First-principles data

| Crystal | Symmetry | Case | Method | Remark | Resistivity at 300 K [μΩ cm] | experimental value |
|---|---|---|---|---|---|---|
| Ti2NiAl8 | P4/mmm | on the lattice of Zr2NiAl8 | DFT-r2SCAN | - | 37.1 | - |
| Ti4RhAg | P4/mmm, no. 123 | - | DFT-r2SCAN | - | 24.7 | - |
| BaSrPt | I4mm, no. 107 | in the BaSrCu lattice | DFT-PBEsol | - | 60.9 | - |
| MoTi4C5 | I4/m, no. 87 | - | DFT-PBEsol | - | 28.0 | - |
| NaPd2 | Fd-3m, no. 227 | - | DFT-PBEsol | - | 9.3 | - |
| RuRh4Al5 | P4/m, no. 83 | - | DFT-PBEsol | - | 3.3 | - |
| Y2NiMg | P4/mmm, no. 123 | - | DFT-r2SCAN | doubtful | 24.1 | - |
| Nb2W2C3 | R3m | - | DFT-PBEsol | - | 45.5 | - |
| MgY2Cu | P4mm, no. 99 | - | DFT-PBEsol | doubtful | 96.8 | - |
| Mo2VN3 | Amm2, no. 38 | - | DFT-PBEsol | - | 16.8 | - |
| NbCuZn | P-6m2, no. 187 | in the NbIrZn lattice | DFT-r2SCAN | - | 53.7 | - |
| LaYPtPd | Amm2, no. 38 | - | DFT-r2SCAN | - | 20.9 | - |
| TaPdCu4 | F-43m, no. 216 | - | DFT-r2SCAN | - | 41.3 | - |
| Mg2Pd3Sn | P-3m1, no. 164 | - | DFT-r2SCAN | - | 8.5 | - |
| HfTaN | P3m1, no. 156 | - | DFT-r2SCAN | - | 20.6 | - |
| ZrVN | P3m1 | - | DFT-r2SCAN | - | 42.4 | - |
| IrCu5 | R32, no. 155 | - | DFT-PBEsol | - | 9.4 | - |
| La2CdAl7 | P4mm, no. 99 | - | DFT-PBEsol | - | 35.2 | - |
| MgYAu2 | Fm-3m, no. 225 | - | DFT-r2SCAN | doubtful: two programs disagree under PBEsol | 17.9 | - |
| NbTi3Si4 | Pm, no. 6 | - | DFT-r2SCAN | - | 32.4 | - |
| ruthenium aluminide (RuAl) | P2_13, no. 198 | in the PtAl lattice | DFT-PBEsol | - | 58.5 | unstrained RuAl (Pm-3m): resistivity 14.3 μΩ cm (polycrystal, 300 K, van der Pauw) |
| Hf2NbZn | P4/mmm, no. 123 | - | DFT-PBEsol | - | 33.7 | - |
| TiNi3In2 | P4/mmm, no. 123 | - | DFT-r2SCAN | - | 22.9 | - |
| Hf2WAg | P4/mmm, no. 123 | - | DFT-r2SCAN | - | 21.6 | - |